According to GGA-PBE, Au$_4$PbSiP$_4$ (space group No. 38) has a total density of states (TDOS) at E$_F$ of 0.264 states/eV per atom.

At the rVV10 level, InAlSn4N2 (space group P-6m2) (remark: doubtful) shows a total density of states (TDOS) at E$_F$ of 0.367 states/eV per atom.

Experimentally, CdTe (F-43m) has a shear modulus of 14 GPa (polycrystal, 298 K) and a Young's modulus of 37.3 GPa. According to LDA, rock-salt CdTe (space group No. 225) has a total density of states (TDOS) at E$_F$ of 0.498 states/eV per atom, a ⟨v$_F$⟩ of 6.084 10⁵ m/s, an isotropic shear modulus μ (Hill approximation) of 25.31 GPa, a VRH Young's modulus of 67.27 GPa, a C$_{11}$ of 121.9 GPa and a C$_{12}$ of 37.32 GPa.

According to GGA-PBE, FeCoNi (space group No. 107) (at p = 12 GPa) has a total density of states (TDOS) at E$_F$ of 1.198 states/eV per atom, a ⟨v$_F$⟩ of 2.544 10⁵ m/s, a spin polarisation near the Fermi level of -68.97 % and a largest atomic spin magnetic moment of 2.472 Bohr magnetons.

At the GGA-PBE level, rock-salt TaC (space group Fm-3m) (+1.5% uniaxial strain along [111], other dimensions held) shows a total density of states (TDOS) at E$_F$ of 0.326 states/eV per atom, a ⟨v$_F$⟩ of 9.467 10⁵ m/s and a stress along the uniaxial loading direction (positive for tension) of 7.973 GPa.

According to optB88-vdW, CoNiSi$_4$ (space group No. 166) (+1.5% strain applied along the [11-20] axis) has a total density of states (TDOS) at E$_F$ of 0.203 states/eV per atom.

According to r²SCAN, TaZrSi2 (space group R-3m) has a total density of states (TDOS) at E$_F$ of 0.562 states/eV per atom and a ⟨v$_F$⟩ of 5.109 10⁵ m/s.

According to GGA-PBEsol, TaMoGe2Si2 (space group Cm, no. 8) has a total density of states (TDOS) at E$_F$ of 0.272 states/eV per atom.

According to r2SCAN+rVV10, Sn$_2$PtTe$_3$S$_2$Se (space group No. 156) has a total density of states (TDOS) at E$_F$ of 0.282 states/eV per atom.

At the r²SCAN level, Ti2SiGe (space group Pmmm) (at 5 GPa) (remark: doubtful) shows a total density of states (TDOS) at E$_F$ of 0.456 states/eV per atom.

According to GGA-PBE, tetragonal Pb2HfNbO6 (space group P4/mmm) (uniaxial [001] strain of -0.5%) (remark: doubtful) has a total density of states (TDOS) at E$_F$ of 0.404 states/eV per atom.

At the GGA-PBE level, alpha-Sn (at p = 4 GPa) shows a total density of states (TDOS) at E$_F$ of 0.036 states/eV per atom.

According to GGA-PBEsol, FeB-type MnB (space group No. 62) has a total density of states (TDOS) at E$_F$ of 0.595 states/eV per atom, a spin polarisation near the Fermi level of 34.54 % and a largest atomic spin magnetic moment of 1.693 Bohr magnetons.

According to GGA-PBE, TaV2RuCN3 (space group P3m1) has a total density of states (TDOS) at E$_F$ of 0.602 states/eV per atom.

According to GGA-PBE, Ni$_2$AgSn (space group No. 225) has a total density of states (TDOS) at E$_F$ of 0.584 states/eV per atom, a ⟨v$_F$⟩ of 6.059 10⁵ m/s, an isotropic shear modulus μ (Hill approximation) of 30.07 GPa, a VRH Young's modulus of 83.95 GPa, a C$_{11}$ of 144.6 GPa and a C$_{12}$ of 129.4 GPa.

At the PW91 level, Sr$_2$ZrRuO$_6$ (space group No. 123) (initial space group P4/mmm) shows a total density of states (TDOS) at E$_F$ of 0.437 states/eV per atom.

At the vdW-DF-cx level, TiN (space group No. 194) (using the MoN cell parameters) shows a total density of states (TDOS) at E$_F$ of 0.880 states/eV per atom and a largest atomic spin magnetic moment of 0.000 Bohr magnetons.

At the GGA-PBEsol level, SbGa2AlN4 (space group P3m1) shows a total density of states (TDOS) at E$_F$ of 0.332 states/eV per atom.

At the GGA-PBE level, Mn$_2$FeCo (space group No. 123) shows a total density of states (TDOS) at E$_F$ of 0.815 states/eV per atom, a ⟨v$_F$⟩ of 2.585 10⁵ m/s, a spin polarisation near the Fermi level of 76.20 % and a largest atomic spin magnetic moment of 2.369 Bohr magnetons.

According to optB86b-vdW, MoReTe$_4$ (space group No. 187) (at p = 3 GPa) (remark: doubtful: the k-mesh, or the interpolation on it, may be too coarse) has a total density of states (TDOS) at E$_F$ of 0.664 states/eV per atom.

According to optB88-vdW, WC-type MoN (space group No. 187) has a total density of states (TDOS) at E$_F$ of 0.558 states/eV per atom and a ⟨v$_F$⟩ of 6.198 10⁵ m/s.

In the lab, MnTe (P63/mmc) shows an ordered moment of 4.62 μB (single crystal, for Mn, 2 K, single-crystal neutron diffraction). At the GGA-PBE level, MnTe (space group No. 225) (remark: not the ground state) shows a total density of states (TDOS) at E$_F$ of 0.754 states/eV per atom, a ⟨v$_F$⟩ of 5.225 10⁵ m/s, a spin polarisation near the Fermi level of -34.93 % and a largest atomic spin magnetic moment of 4.007 Bohr magnetons.

At the GGA-PBE level, PtNiSi$_2$ (space group No. 26) (-2% strain applied along the [010] axis) shows a total density of states (TDOS) at E$_F$ of 0.228 states/eV per atom, an energy relative to the unstrained structure of 2.930 meV per atom and a stress along the uniaxial loading direction (positive for tension) of -3.510 GPa.

According to r²SCAN, Mn$_3$Pt (space group No. 194) has a total density of states (TDOS) at E$_F$ of 0.435 states/eV per atom.

At the GGA-PBE level, VN (space group P63mc) (+0.5% biaxial strain in the (0001) plane) shows a total density of states (TDOS) at E$_F$ of 0.505 states/eV per atom, a ⟨v$_F$⟩ of 2.223 10⁵ m/s, an energy relative to the unstrained structure of 0.491 meV per atom and an average in-plane stress (tensile positive) of 1.332 GPa.

According to rVV10, Mn2AsBr (space group P3m1) (at 3 GPa) has a total density of states (TDOS) at E$_F$ of 0.577 states/eV per atom, a ⟨v$_F$⟩ of 1.761 10⁵ m/s and a largest atomic spin magnetic moment of 3.205 Bohr magnetons.

According to WC+SOC, theta-TaN (space group No. 187) (biaxial ε$_∥$ = -2.4%, (0001) plane) has a total density of states (TDOS) at E$_F$ of 0.022 states/eV per atom.

According to GGA-PBEsol, TaNbCN (space group Cm) has a total density of states (TDOS) at E$_F$ of 0.521 states/eV per atom and a ⟨v$_F$⟩ of 3.589 10⁵ m/s.

At the GGA-PBEsol level, RuCoTiSi$_6$ (space group No. 107) shows a total density of states (TDOS) at E$_F$ of 0.439 states/eV per atom.

At the PBE+D3(BJ)-ATM level, LiAg$_3$ (space group No. 194) (biaxial ε$_∥$ = +2%, (0001) plane) shows a total density of states (TDOS) at E$_F$ of 0.308 states/eV per atom, an energy relative to the unstrained structure of 4.906 meV per atom and an average in-plane stress (tensile positive) of 2.403 GPa.

At the WC level, Cd3S2Se (space group P-3m1) shows a total density of states (TDOS) at E$_F$ of 0.108 states/eV per atom.

At the GGA-PBE level, TaZnB$_4$ (space group No. 47) shows a total density of states (TDOS) at E$_F$ of 0.182 states/eV per atom, an isotropic shear modulus μ (Hill approximation) of 124.4 GPa and a VRH Young's modulus of 317.7 GPa.